Computed values

When FeSi-type RuSi (P213) is calculated with PBE, the volume is 13 Å3/atom.
We ran LDA on half-Heusler lithium zinc phosphide (-0.5% uniaxial strain parallel to [001]) and found that its total energy per atom referenced to zero strain is 0.141 meV atom⁻¹ and its uniaxial tensile stress (negative in compression) is -0.620 GPa.
When tetragonal InBN2 (P-4m2) (ε_biax = +1% in the (001) plane) is calculated with PBE, the volume is 10 Å3/atom.
When cubic boron phosphide (Fm-3m) is calculated with PBEsol, the density of electronic states g(E) within roughly 0.2 eV on either side of the Fermi level is 0.381 states/eV per atom, the average Fermi velocity is 10.92 10⁵ m/s and the ΔE relative to the ZB phase is 988.0 meV atom⁻¹.
When rhombohedral W3Nb2 (R-3m) (lattice fixed to that of W3Mo2) is calculated with optB88-vdW, the density of electronic states g(E) within roughly 0.2 eV on either side of the Fermi level is 0.464 states/eV per atom.
When tetragonal InPS4 (I-4) is calculated with PBEsol (remark: without LO-TO splitting), the highest phonon wavenumber at q = 0 (without LO–TO splitting) is 540 cm-1.
We ran mBJ on cubic boron nitride (+1% biaxial strain in (001), no Poisson relaxation) and found that its calculated Eg^dir is 10.13 eV. As measured, BN (hexagonal layered, P63/mmc) has a smallest direct gap of 6.36 eV (film, 300 K, photocurrent excitation spectroscopy).
When Ta (Im-3m) (at 16 GPa) is calculated with PBEsol, the lattice parameter a is 3.208 Å, the ρ is 18.19 g/cc, the mean nearest-neighbour distance is 2.779 Å, the shortest bond length from Ta to its first coordination sphere is 2.779 Å, the d_max from Ta to its first coordination shell is 2.779 Å and the volumetric strain is -6.662 %. In experiments on Ta (bcc, Im-3m) at ambient pressure, a = 3.31 Å. In experiments on Ta (cubic, Im-3m) at ambient pressure, the density is 16.6 g/cm³.
We ran PET-MAD-S 1.6 (machine-learned potential) on cubic calcium hexafluorosilicate (Fm-3m) and found that its polycrystalline P-wave velocity is 6.579 km s⁻¹, its isotropic aggregate VS is 3.375 km s⁻¹ and its ΘD (elastic) is 453.7 K.
When MAX-phase Ti2CGe (+1.5% uniaxial strain parallel to [0001]) is calculated with RPBE, the total energy per atom referenced to zero strain is 2.049 meV atom⁻¹ and the uniaxial tensile stress (negative in compression) is 3.300 GPa.
When InGaN2 (R3m) is calculated with HSE06@PBE, the calculated Eg^dir is 1.207 eV. In the lab, In0.5Ga0.5N (alloy, wurtzite, P63mc) shows a band gap of 1.75 eV (film, 295 K, optical absorption).
We ran PBEsol on cubic Ca4SO3 (Pm-3m) and found that its ⟨ε∞⟩ is 4.403, its static refractive index n(0) averaged over directions is 2.098 and its ne − no is 0.000.
We ran MACE-MPA-0 (machine-learned potential) on TiRu3Ta2 (P-3m1) and found that its volume is 15 Å3/atom.
When TiVCN (P3m1) is calculated with PET-OMat-S (machine-learned potential), the G_VRH is 164.9 GPa, the VRH Young's modulus is 412.2 GPa, the elastic modulus C11 is 508.6 GPa, the elastic modulus C12 is 151.2 GPa, the elastic modulus C13 is 108.5 GPa and the elastic modulus C33 is 737.1 GPa.
When tetragonal Ti2In (I4/mmm) is calculated with PBEsol, the ρ is 6.444 g/cc, the mean nearest-neighbour distance is 2.853 Å, the lattice parameter a is 2.890 Å, the unit-cell parameter c is 12.99 Å and the average In-site bond length (12 nearest neighbors) is 2.997 Å.
We ran PBE on rhombohedral MoVC2 (R-3m) and found that its E_f is -0.2 eV atom⁻¹.